Calculated properties

trigonal TiMo$_3$N$_4$ [P$\bar{3}$m1] (-1% biaxial strain in the (0001) plane) was studied in DFT (LDA), where its V/N equals 9.4 Å³ per atom. Within MEAM (force field), trigonal MnFe$_2$Co [P3m1] is found to have a V/N of 11.7 Å³ per atom. hexagonal NbAl [P$\bar{6}$m2] was studied in DFT-PBE, where its V/N equals 17.3 Å³ per atom. cubic germanium monosulfide [Fm$\bar{3}$m] (at 10 GPa) was studied in DFT-PBEsol, where its V/N equals 17.0 Å³ per atom. Experiment gives GeS (Pnma) at ambient pressure a volume of 20.48 Å³/atom (diffraction).